hexagonal NiFe in P-6m2
functional: PBEsol
volume: 11 Å³ per atom
lab value: NiFe (P4/mmm): volume = 11.49 Å³/atom (diffraction)